Calculated properties

Cs2AuSb in Cmcm / LAK / orientationally averaged effective hole mass (harmonic average) 1.264 mₑ
Ca2 Co1 N2 Ni1 in Pmmm / r2SCAN / a-axis length 3.485 Å / length of lattice vector b 3.523 Å / c 7.098 Å / density ρ 4.303 g/cm3 / average nearest-neighbor distance 1.999 Å / mean bond length at the Ni site for 2-fold coordination 1.761 Å
beta-gold monoselenide, +1.5% uniaxial deformation along [001] / r2SCAN+D3(BJ) / softest optical mode frequency at q = 0 (negative if unstable) 53.32 cm-1
C1 N2 Ru2 Ti1 in P-3m1 / r2SCAN / enthalpy of formation -0.2 eV/atom
SnO2 (tin(IV) oxide) in P21 / N12-SX / calculated direct band gap 3.811 eV [experiment: SnO2 (rutile, P42/mnm): band gap = 3.5 eV]
ordered Mg0.5Zn0.5O in P-6m2, under biaxial strain of +3% in the (10-10) plane / DD-RSH-CAM / calculated direct band gap 5.148 eV [experiment: Mg0.5Zn0.5O (alloy, P63mc): band gap = 4.5 eV (film)]
α-dibismuth tritelluride, -3.6% uniaxial deformation along [1-100] / HSE06+D3 / mean atomic volume 34 Å^3/atom [experiment: unstrained Bi2Te3 (R-3m): volume = 33.95 Å³/atom (diffraction)]
Cu1 S3 Sn1 Y1 in P21/m / mTASK / calculated direct band gap 2.464 eV
fergusonite lutetium orthoniobate in C2/c, under biaxial strain of -1% in the (001) plane / PBEsol0+SOC / softest optical mode frequency at q = 0 (negative if unstable) 119.8 cm-1
Sn4S6TeSe in P3m1 / rVV10 / bulk elastic modulus 34 GPa
Hg2 S1 Se2 Te1 Zn2 in Pm / PET-OMat-S (machine-learned potential) / polycrystalline shear modulus in the Voigt-Reuss-Hill approximation 17.57 GPa / Hill-averaged Young's modulus 46.80 GPa / frequency of the highest optical mode at Γ in the computed cell 233.8 cm-1 / ΔH_mix relative to Hg4Se2STe (Pm) and Zn4Se2STe (Pm) 9.493 meV per atom / Poisson's ratio from the Hill-averaged bulk and shear moduli 0.332 / speed of sound (longitudinal, polycrystalline) 3.298 km s⁻¹
As1 Ni5 in Cmmm / rev-vdW-DF2 / magnetic moment 0.1 μB/atom